Computed values

Formula  Symmetry  Case  observed  Functional  Remark  Result
SnGeS4  P-42c  on the lattice of SnGeSe4  -  PBEsol0  -  computed smallest direct gap 2.859 eV
CuScS₂  P3m1, #156  -  band gap 1.8 eV (optical absorption)  LDA  -  computed band gap 0.7 eV
AlGa₃N₄  I4̄2m, #121  -  Al0.25Ga0.75N (alloy, amorphous): optical gap 4.1 eV (film, from transmission cutoff near 300 nm, UV-visible transmission)  TASK  -  computed band gap 3.5 eV
PbInTi₆  Pm3̄, #200  -  -  LDA  -  formation energy -0.2 eV/atom
Au₄Ca₂Ba₂As₃P  Cm, #8  at 1 GPa  -  r2SCAN  without LO-TO splitting  highest zone-center phonon frequency 268 cm-1
MnCaF₆  R3̄, #148  +1.5% biaxial strain in the (0001) plane  -  HSE06  -  computed band gap 5.6 eV
Sn₂InAg  P4/mmm, #123  +6.75% shear strain between [100] and [001]  -  AM05  without LO-TO splitting  highest zone-center phonon frequency 124 cm-1
Cd₃MgGe₈  R3̄m, #166  -  -  mBEEF  doubtful: it includes the strain energy of another functional's geometry  energy of mixing from MgGe2 and CdGe2 in the R-3m structure 10.80 meV/atom
AlGaO₂  R3̄m, #166  -2.4% uniaxial strain along [1-100]  -  r²SCAN+D4  -  density of states within about 0.2 eV of the Fermi level 0.008 states/eV per atom
BaO₃  Aea2, #41  at 5 GPa  -  HSE06  -  computed band gap 4.8 eV
Cd2PtAg  P4/mmm  -  -  HSE06  -  lowest optical phonon at the zone centre (negative if imaginary) 66.00 cm⁻¹
GaCa₂Sr  P4mm, #99  -  -  HSE06  -  volume 36 Å³/atom
Ag2GeO3  P212121  -  -  SevenNet-0 (machine-learned potential)  -  formation energy -0.9 eV/atom
Cu₃Si  Pmmm, #47  -  -  HSE06  -  computed band gap 0.0 eV
InHg₂AgSe₃S  Cm, #8  -  -  LDA  -  computed band gap 0.0 eV
PdRuP  P4/nmm, #129  -  -  r2SCAN  -  computed band gap 0.0 eV
Mg2Ti4CN  P-3m1  -  -  MACE-MPA-0 (machine-learned potential)  -  volume 15 Å³/atom
Ti₄N₂PSe  P6̄m2, #187  -  -  r2SCAN  -  density 5.426 g/cm³; mean distance to the nearest neighbour 2.237 Å; lattice constant a 3.204 Å; lattice constant c 11.34 Å; mean distance from the N site to its 6 nearest neighbours 2.135 Å
Hf₂SiO  P6₃/mmc, #194  +1% biaxial strain in the (0001) plane  -  r2SCAN  -  lattice constant a 3.059 Å; lattice constant c 14.46 Å; density 11.37 g/cm³; mean distance to the nearest neighbour 2.424 Å; shortest distance from Si to its first shell of neighbours 2.760 Å; longest distance from Si to its first shell of neighbours 3.059 Å
AuNiCaSi₂  I4̄m2, #119  -  -  r2SCAN  -  lowest optical phonon at the zone centre (negative if imaginary) 92.16 cm⁻¹
Sr2AuAs  R3m  -  -  MACE-MPA-0 (machine-learned potential)  -  volume 33 Å³/atom
HgCaI₂  R3̄m, #166  +1.5% biaxial strain in the (11-20) plane  -  r2SCAN  -  volume 44 Å³/atom
TaPd5  Cmmm  +2.4% biaxial strain in the (010) plane, other dimensions held  -  r2SCAN  without LO-TO splitting  highest zone-center phonon frequency 194 cm-1
K₄FrBr₅  Immm, #71  +1.2% uniaxial strain along [010]  -  HSEsol  -  computed band gap 5.1 eV